DFT results

| Formula | Space group | Case | Theory | Remark | Result | expt. |
|---|---|---|---|---|---|---|
| Si5Ge7 | Cm | - | PBEsol | - | formation energy 0.0 eV/atom | - |
| Ba3Fe2MoO9 | P63/mmc | - | PBE+U | - | largest spin moment on one atom 4.230 μB | - |
| CdVSb₂ | R3m | - | PBEsol | - | volume 26 Å³/atom | - |
| InVP₂Cl₂ | Pm | -1% biaxial strain in the (100) plane | rev-vdW-DF2 | - | largest spin moment on one atom 1.741 μB; energy relative to the unstrained cell 0.722 meV/atom; mean in-plane stress, positive in tension -0.525 GPa | - |
| CaHfS₃ (calcium hafnium sulfide) | P3m1 | on the lattice of SrHfS3 | PBE | - | lowest optical phonon at the zone centre (negative if imaginary) 88.77 cm⁻¹ | - |
| trigonal selenium | - | +2% biaxial strain in the (0001) plane, other dimensions held | r2SCAN+D3(BJ) | - | theoretical smallest direct gap 1.350 eV | unstrained Se (P3221): smallest direct gap = 1.95 eV (at an unstated temperature) |
| WMn | Pm3̄m | - | PBE | doubtful | bulk modulus 291 GPa | - |
| Sn₂Ge₆Se₅Te₃ | Pm | - | r2SCAN+rVV10 | doubtful: it includes the strain energy of another functional's geometry | formation energy -0.2 eV/atom | - |
| Na₂SiO₃ (sodium metasilicate) | Cmc2₁ | -1% biaxial strain in the (010) plane | PET-OMAD-S (machine-learned potential) | - | volume 13 Å³/atom | unstrained Na2SiO3 (Cmc21): volume = 12.58 Å³/atom (diffraction) |
| Zr₆FeTe₂ | P6̄2m | -3% biaxial strain in the (0001) plane | PBEsol | - | density of states within about 0.2 eV of the Fermi level 1.061 states/eV per atom | - |
| ZrSnS4 | - | sheet, +1.5% uniaxial strain in its plane, at right angles to a shortest lattice vector | PBEsol | - | ionization energy 6.5 eV | - |
| Ti₇V | P6̄m2 | +2% biaxial strain in the (0001) plane | PBEsol | - | lattice constant a 2.932 Å; lattice constant c 17.80 Å; density 4.839 g/cm³; mean distance to the nearest neighbour 2.771 Å; shortest distance from V to its first shell of neighbours 2.677 Å; longest distance from V to its first shell of neighbours 2.932 Å | - |